Simulation summary

rev-vdW-DF2 predicts that triclinic Sb2S7 [No. 2] (ε_biax = -3% in the (001) plane) has a mean atomic volume of 24.7 Å³/atom. DFT-PBEsol predicts that hexagonal SrLiP [No. 194] has a mean atomic volume of 21.6 Å³/atom. hybrid DFT (HSE06) predicts that wurtzite gallium monoarsenide [No. 186] has a mean atomic volume of 22.9 Å³/atom. In the lab, GaAs (F-43m) shows a volume of 22.59 Å³/atom (diffraction). mBEEF predicts that Hf2Se3 [C2/m] has a mean atomic volume of 22.3 Å³/atom. MACE-MPA-0 (machine-learned potential) predicts that LiAgC2 [P-6m2] (+1.5% biaxial strain in the (0001) plane) has a mean atomic volume of 18.4 Å³/atom. DFT-PBEsol predicts that rhombohedral Na2Li2SrP2 [No. 166] has a mean atomic volume of 20.5 Å³/atom. DFT (r2SCAN) predicts that orthorhombic Fe2Pd3Pt2Ni [No. 38] has a mean atomic volume of 13.9 Å³/atom. optB88-vdW predicts that trigonal SnSb4Se7 [No. 164] has a mean atomic volume of 28.7 Å³/atom. r²SCAN+D4 predicts that 87R-SiC [R3m] (+1.6% biaxial strain in the (0001) plane) has a mean atomic volume of 10.6 Å³/atom. In the lab, unstrained SiC (R3m) shows a volume of 10.34 Å³/atom (diffraction). SevenNet-l3i5 (machine-learned potential) gives cubic Cs2LiAlH6 [No. 225] a mean atomic volume of 15.2 Å³/atom. DFT-PBEsol predicts that BaMg5Hg2 [Immm] has a mean atomic volume of 25.8 Å³/atom. DFT-PBEsol gives tetragonal trilithium vanadate (Li3VO4) [No. 121] a mean atomic volume of 10.5 Å³/atom. Experiment gives Li3VO4 (Pmn21) a volume of 10.65 Å³/atom (diffraction). DFT (r2SCAN) gives orthorhombic GaAl2BSb4 [No. 44] a mean atomic volume of 26.5 Å³/atom. optB88-vdW gives orthorhombic Nb5Mn [No. 65] a mean atomic volume of 16.9 Å³/atom. rev-vdW-DF2 predicts that Ga7AlTe3Se5 [P3m1] (at 8 GPa) has a mean atomic volume of 22.9 Å³/atom. DFT-PBEsol predicts that tetragonal CrNi6Sb [No. 123] (uniaxial [110] strain of -0.8%) has a mean atomic volume of 11.5 Å³/atom. DFT (r2SCAN) predicts that tetragonal CaLaMn4As4 [No. 123] has a mean atomic volume of 20.1 Å³/atom. GFN1-xTB (tight binding) gives hexagonal tungsten(IV) selenide (WSe2) [No. 187] (remark: doubtful: it relaxed to a cell whose proportions differ from the given one's by over 8%) a mean atomic volume of 19.4 Å³/atom. In the lab, WSe2 (P63/mmc) shows a volume of 20.15 Å³/atom (diffraction). r²SCAN+rVV10 gives trigonal ZnSb4Te7 [No. 164] a mean atomic volume of 31.2 Å³/atom. MS-PBEl predicts that monoclinic Al8C2S7O [No. 8] has a mean atomic volume of 19.0 Å³/atom. DFT (r2SCAN) predicts that KScHfTiO6 [F-43m] has a mean atomic volume of 12.4 Å³/atom. DFT-PBEsol gives Al3Ga4N4P3 [Imm2] a mean atomic volume of 14.6 Å³/atom. PET-OMat-S (machine-learned potential) predicts that orthorhombic cadmium aluminum oxide (CdAl2O4) [No. 74] has a mean atomic volume of 10.9 Å³/atom. DFT-PBEsol gives Sr2Ca2SiGe [Imma] (+3% biaxial strain in the (001) plane) a mean atomic volume of 31.5 Å³/atom.